When unstrained InN (P63mc) is measured, the band gap is 0.7 eV (approximate). When wurtzite indium mononitride (P6_3mc) (+5.4% shear, axes [1-100] and [11-20]) is calculated with HSE06, the computed Eg^dir is 0.563 eV.

In experiments on TiSe2 (P-3c1), the band gap is 0.15 eV (film, 1 layer, 10 K, ARPES). When titanium(IV) selenide (P2_1/c) is calculated with LDA+U (remark: doubtful: the gap is so narrow that the bands may be crossed or inverted), the computed Eg^dir is 0.379 eV.

We ran DD-RSH-CAM on Ba5SSe4 (Immm) (+0.8% [010] uniaxial strain) and found that its computed Eg^dir is 3.572 eV.

We ran HSE06+D3(BJ) on SbI3Br2Cl6 (P-1) (pressure: 3 GPa) and found that its computed Eg^dir is 2.041 eV.